Q: What does mBEEF give for Hf3Sn3C4Ge2 in P3m1, #156 (under an applied pressure of 1 GPa)?
A: The electronic density of states near the Fermi level (within about 0.4 eV) is 0.323 states/eV per atom.

Task: estimate the EAM (force field) result for Cu6Co in R-3m, #166.
Answer: incompressibility 136 GPa

Q: What does EAM (force field) give for Cu5Au in P-62m, #189?
A: The polycrystalline shear modulus in the Voigt-Reuss-Hill approximation is 24.82 GPa, the isotropic Young's modulus in the Voigt–Reuss–Hill (VRH) scheme is 69.30 GPa, the elastic tensor component C11 is 139.3 GPa, the elastic tensor component C12 is 105.0 GPa, the elastic tensor component C13 is 72.59 GPa and the elastic tensor component C33 is 231.4 GPa.

Q: What does r²SCAN give for Ni3Pt4W2 in C2/m, #12 (ε_[100] = -2.4%, uniaxial)?
A: The d_max from Pt to its first coordination shell is 2.760 angstrom and the average transverse strain is 0.857 %.

Q: What does r²SCAN give for AuAg2Sb4 in C2/m, #12?
A: The electronic density of states near the Fermi level (within about 0.2 eV) is 0.488 states/eV per atom.

Task: estimate the PBEsol+D3 result for C6H18Cl4P2Si in P21/c (at 0.5 GPa) (remark: doubtful).
Answer: electron band mass 2.02 m_e

Q: What does WC give for half-Heusler IrNbGe in F-43m, #216?
A: The calculated lowest direct bandgap is 1.125 eV.

Q: What does r²SCAN give for TiCoScSi2 in C2/m, #12?
A: The shortest center-to-vertex distance in the Co coordination polyhedron is 2.220 angstrom and the d_max from Co to its first coordination shell is 2.345 angstrom.

Q: What does r²SCAN give for BiInNa2I6 in R3, #146 (ε_biax = +1% in the (0001) plane, all other strains zero)?
A: The hole effective mass (harmonic mean over directions) is 0.480 m_e.

Task: estimate the LDA result for Ga4InP5 in Cm, #8 (cell parameters taken from InGa4As5).
Answer: calculated lowest direct bandgap 0.407 eV

Q: What does SG4 give for rock-salt GaAs in Fm-3m?
A: The atomic volume is 18 Å³ per atom.
Experimentally, GaAs (F-43m) has a volume of 22.59 Å³/atom (diffraction).

Task: estimate the LDA result for TcCs2F6 in P-3m1, #164 (remark: doubtful: the average over energy may be far from the value at the Fermi level itself, and can even change the other way).
Answer: electronic density of states near the Fermi level (within about 0.2 eV) 1.813 states/eV per atom

Task: estimate the PET-OMat-S (machine-learned potential) result for B3 MgSe (under biaxial strain of +1.5% in the (001) plane).
Answer: total energy per atom referenced to zero strain 1.593 meV/atom and mean in-plane stress (negative in compression) 0.617 GPa

Task: estimate the r²SCAN result for FeMn5 in Cm, #8 (under biaxial strain of +1.6% in the (100) plane).
Answer: length of lattice vector a 8.876 angstrom, b lattice parameter 2.489 angstrom, c 5.905 angstrom, mass density 8.719 g/cm^3 and lattice strain perpendicular to the (100) planes -1.373 %

Task: estimate the PET-MAD-S 1.6 (machine-learned potential) result for Ni3ZnO7 in R-3 (+1% biaxial strain in the (0001) plane).
Answer: atomic volume 10 Å³ per atom

Task: estimate the GGA-PBEsol result for Cu2MnB4 in Immm, #71.
Answer: E_form 0.0 eV/atom